{"compound": "Nd2CoO4 (neodymium cobalt oxide)", "space_group": "#139", "method": "PBE", "theoretical bandgap energy [eV]": 0.00}
{"compound": "B2 cesium bromide", "method": "HSE06@PBE", "theoretical bandgap energy [eV]": 5.74, "expt.": "band gap 7.3 eV (CsCl type, mostly low-temperature values)"}
{"compound": "InMo6Se8 Chevrel phase", "system": "ε_biax = -1% in the (0001) plane", "method": "GFN1-xTB (tight binding)", "theoretical bandgap energy [eV]": 0.00, "expt.": "unstrained InMo6Se8 (Mo6PbS8 type, R-3): band gap 0 eV (a metal, no gap)"}
{"compound": "zircon-type YAsO4", "space_group": "I41/amd", "system": "+1.6% uniaxial strain along [100]", "method": "PBE", "theoretical bandgap energy [eV]": 3.64}
{"compound": "ferroelectric LiNbO3", "space_group": "R3c", "system": "-2.4% biaxial strain in the (11-20) plane", "method": "PBE", "theoretical bandgap energy [eV]": 3.48, "expt.": "unstrained LiNbO3 (R3c): optical gap 3.85 eV (optical absorption)"}
{"compound": "Ge2Sb2O5", "space_group": "P-3m1", "method": "LAK", "theoretical bandgap energy [eV]": 0.00}
{"compound": "YScGaN3 (yttrium scandium gallium nitride)", "space_group": "#44", "method": "mBJ", "theoretical bandgap energy [eV]": 1.93}
{"compound": "Co-Pd-Ni compound CoPd3Ni2", "space_group": "#12", "system": "-4.5% [001] uniaxial strain, lateral dimensions fixed", "method": "LDA", "theoretical bandgap energy [eV]": 0.00}
{"compound": "6H-silicon carbide", "space_group": "#186", "system": "initialized in form 2 of P63mc", "method": "r²SCANh", "theoretical bandgap energy [eV]": 2.99, "expt.": "band gap 2.86 eV (6H, 300 K)"}
{"compound": "Ba3SrNb2O9", "space_group": "P-3m1", "system": "+2% uniaxial strain along [0001]", "method": "AM05", "theoretical bandgap energy [eV]": 3.04}
{"compound": "Hf3V2Se10", "space_group": "P-3m1", "system": "+3% biaxial strain in the (0001) plane", "method": "PBE+D3(BJ)", "theoretical bandgap energy [eV]": 0.00}
{"compound": "Cs2PbSnBr6 (cesium lead tin bromide)", "space_group": "#123", "system": "P4/mmm chemical order, 67% hetero-pairs", "method": "r2SCAN", "theoretical bandgap energy [eV]": 1.26}
{"compound": "NiCu3", "space_group": "Cmmm", "method": "SCAN", "theoretical bandgap energy [eV]": 0.00, "expt.": "Cu0.75Ni0.25 (alloy, Fm-3m): band gap 0 eV (metallic, no gap)"}
{"compound": "hafnium disulfide", "system": "2D slab", "method": "WC", "theoretical bandgap energy [eV]": 1.14}
{"compound": "zirconium disulfide", "system": "2D slab, both in-plane lattice constants changed by -1.5%", "method": "HSE06@PBE", "theoretical bandgap energy [eV]": 1.98}
{"compound": "LiH2N", "space_group": "#70", "method": "SCAN", "theoretical bandgap energy [eV]": 4.02}